Computed values

Ge3N4, (0001) thin film, ~8 Å thick by LDA → ionization potential 6.25 eV
InGa2SbAs2 (space group P3m1), (11-20) surface, 10.7 Å film by PBE+D3 → ionization potential 4.79 eV
PtSSe (space group #164), 2D sheet, 4-layer by PBE+D3(BJ) → ionization potential 4.52 eV
ordered GeS0.5Se0.5, 2D sheet, biaxial strain ε∥ = -1.2% by SCAN → ionization potential 4.70 eV
W3SeS5, sheet by SCAN (remark: doubtful) → ionization potential 5.94 eV
CaWO4 (space group I41/a), (001) surface, 8.6 Å film by HSE06@PBE → ionization potential 8.86 eV
CuInSe2 (100) surface (space group #31), 6.2-Å-thick slab by HSE06 → ionization potential 5.66 eV; vs lab value: CuInSe2 (I-42d): ionisation energy = 5.65 eV (single crystal, (011) face, photoelectron spectroscopy)
CaF2, (010) thin film, ~8 Å thick by PBE → ionization potential 7.96 eV